| crystal | symmetry | case | method | theoretical smallest direct gap [eV] | measured |
|---|---|---|---|---|---|
| GaN | - | pressurized to 12 GPa | PBE0@PBE | 4.330 | GaN (P63mc) at ambient pressure: band gap = 3.39 eV (bulk) |
| zinc blende CSi | - | - | GW (G0W0@PBE) | 5.611 | smallest direct gap = 6.0 eV (cubic, 300 K) |
| rock salt SSr | - | +0.5% uniaxial deformation along [001] | GW (G0W0@PBE) | 4.402 | unstrained SSr (NaCl type, Fm-3m): smallest direct gap = 4.83 eV (single crystal, 2 K, direct gap at X point) |
| LiBSiO4 | I-4 | at 5 GPa | HSEsol | 9.285 | - |
| zinc blende AsB | - | under biaxial strain of +2.4% in the (110) plane | LDA | 2.905 | unstrained AsB (F-43m): smallest direct gap = 4.12 eV (298 K, ellipsometry) |
| BN | Fmm2 | under biaxial strain of +1% in the (010) plane | HSE06 | 5.832 | BN (hexagonal layered, P63/mmc): smallest direct gap = 6.36 eV (film, 300 K, photocurrent excitation spectroscopy) |
| F3Mg3N | Pm-3m | under biaxial strain of +1.2% in the (111) plane | HSE06@PBE | 5.048 | - |
| AuCs | Pm-3m | pressurized to 4.5 GPa | mBJ | 0.600 | - |
| delafossite CuGaO2 | R-3m | - | HSE03 | 3.517 | CuGaO2 (Pna21): band gap = 1.47 eV (powder, diffuse reflectance absorption edge) |
| rock-salt SrO | Fm-3m | - | PBE+D3 | 3.372 | smallest direct gap = 5.79 eV (at X, at an unstated temperature, by optical measurements, on a single crystal) |
| rhombohedral Al4C3 | - | pressurized to 15 GPa | r2SCAN | 2.354 | - |
| Ga2InN3 | P3m1 | - | LDA | 0.511 | - |
| CaCd2P2 | P-3m1 | +2.4% biaxial strain in the (0001) plane, other dimensions held | PBE0@PBE | 2.025 | unstrained CaCd2P2 (P-3m1): band gap = 1.58 eV (powder, photoluminescence) |
| antifluorite Na2O | - | - | PBEsol | 1.951 | - |
| cubic CdS | F-43m | - | PBE | 1.033 | band gap = 2.42 eV (sphalerite, 298 K) |
| LaYO3 | P-6m2 | - | HSEsol | 3.451 | - |
| brucite MgH2O2 | P-3m1 | +3.6% shear strain between [11-20] and [1-100] | GW (G0W0@PBE) | 7.532 | - |
| alpha-quartz O2Si | - | under biaxial strain of +3% in the (0001) plane | HSE06@PBE | 7.826 | unstrained O2Si (P42/mnm): optical gap = 8.75 eV (single crystal, 290 K, optical absorption threshold) |
| Be2CaSb2 | P-3m1 | - | GW (G0W0@PBE) | 1.923 | - |
| CSi7 | I-42m | - | PBE0@PBE | 1.569 | - |
| VFeSb | F-43m | - | LDA | 0.928 | - |
| GaNaTe2 | I-42d | cell parameters taken from CuGaTe2 | LDA | 2.281 | - |
| B3 AlP | - | under biaxial strain of -0.8% in the (110) plane | GW (G0W0@LDA) | 4.018 | unstrained AlP (zincblende, F-43m): smallest direct gap = 3.63 eV (at zone centre, extrapolated to 0 K) |
| antifluorite Li2Se | Fm-3m | -1% uniaxial deformation along [111] | HSE06@PBE | 4.396 | - |